First-principles data

When Ti2NbIn (P4/mmm) is calculated with SOGGA11, the volume is 19.1 Å^3/atom.
When KNaZn$_2$Sb$_2$ (P$\bar{3}$m1, No. 164) is calculated with PET-OMat-S (machine-learned potential), the volume is 29.5 Å^3/atom.
When CdHgZn3S5 (Imm2) is calculated with LDA, the volume is 20.9 Å^3/atom.
When K$_3$RbGe$_2$As$_4$ (Cm, No. 8) (under uniaxial strain of +1% in the [100] direction) is calculated with MACE-MPA-0+D3(BJ) (machine-learned potential), the volume is 30.6 Å^3/atom.
We ran HSE06 on CoBiTe (Pmn21) and found that its volume is 22.0 Å^3/atom.
We ran LDA on CsRbNa2S2 (P4mm) and found that its volume is 27.0 Å^3/atom.
When Ge$_4$SF$_6$ (R3, No. 146) (under an applied pressure of 1.5 GPa) is calculated with SevenNet-l3i5+D3(BJ) (machine-learned potential), the volume is 16.7 Å^3/atom.
When Mg$_3$ZnO$_4$ (P4/nmm, No. 129) is calculated with PBEsol, the volume is 9.4 Å^3/atom.
When Cs$_2$ZrCl$_6$ (cesium hexachlorozirconate) (P$\bar{3}$m1, No. 164) (under uniaxial strain of +0.5% in the [1$\bar{1}$00] direction) is calculated with r²SCAN, the volume is 31.5 Å^3/atom. In experiments on unstrained Cs2ZrCl6 (Fm-3m), the volume is 31.31 Å³/atom (diffraction).
We ran SevenNet-0 (machine-learned potential) on Rb3YBr6 (R-3) and found that its volume is 42.0 Å^3/atom.
When Hg8SSe7 (P3m1) is calculated with Stillinger-Weber (force field), the volume is 27.7 Å^3/atom.
When CdSn$_3$Se$_4$ (P4/mmm, No. 123) is calculated with HSE03, the volume is 26.3 Å^3/atom.